First-principles data

DFT-LDA run on indium selenide InSe [R3m, No. 160], two-dimensional (2D) nanosheet, N = 2 layers finished: EA = 4.70 eV [lab value: InSe (layered, R3m): electron affinity = 4.45 eV (few layers)]
r²SCAN run on ordered Cd0.5Zn0.5Te [Cm, No. 8], (010) face, film 11.1 angstroms in thickness finished: EA = 3.55 eV
HSE06@PBE run on hafnium oxide HfO2 [P-3m1, No. 164], two-dimensional (2D) nanosheet, N = 2 layers finished: EA = 2.55 eV [lab value: HfO2 (phase not stated): electron affinity = 2.7 eV]
vdW-DF-C09 run on Cd5S2SeTe2 [R3m, No. 160], (11-20) face, film 4.3 angstroms in thickness finished: EA = 3.36 eV
GGA-PBEsol run on iron chloride FeCl3, two-dimensional (2D) nanosheet (remark: not the ground state) finished: EA = 6.71 eV
r2SCAN+rVV10 run on Hf2Sn2S3Se5 [Cm], sheet, 1 layer finished: EA = 5.15 eV
RPBE run on clausthalite (PbSe), (110) face, film 11.0 angstroms in thickness finished: EA = 4.15 eV [lab value: PbSe (Fm-3m): electron affinity = 4.2 eV]
PBE+D3(BJ) run on ordered AlSe0.5S0.5 [R3m, No. 160], two-dimensional (2D) nanosheet, 1-layer (remark: doubtful) finished: EA = 3.94 eV
r²SCAN run on Si5C3 [Cm, No. 8], (010) face, film 6.4 angstroms in thickness finished: EA = 4.87 eV
DFT-LDA run on tin oxide SnO2 [P3221, No. 154], (0001) face, film 6.3 angstroms in thickness finished: EA = 6.48 eV [lab value: SnO2 (P42/mnm): electron affinity = 4.45 eV]
GGA-PBEsol run on In2Hf2O7 [C2/m], (010) surface, 13.5 Å film finished: EA = 4.41 eV
GGA-PBE run on chalcopyrite InCuSe2 [I-42d, No. 122], (110) face, film 8.3 angstroms in thickness finished: EA = 4.41 eV [lab value: InCuSe2 (I-42d): electron affinity = 4.6 eV]
LAK run on In3P2As [I-4m2, No. 119], (100) face, film 8.5 angstroms in thickness finished: EA = 3.88 eV
GGA-PBE run on chalcopyrite AgInSe2 [I-42d], (110) surface, 12.9 Å film finished: EA = 4.71 eV
GGA-PBE run on ordered Ge0.5Si0.5O2 [P21/c, No. 14], (001) face, film 9.4 angstroms in thickness finished: EA = 4.48 eV
DFT-LDA run on silver aluminum telluride AgAlTe2 [I-42d, No. 122], (110) face, film 13.2 angstroms in thickness finished: EA = 4.12 eV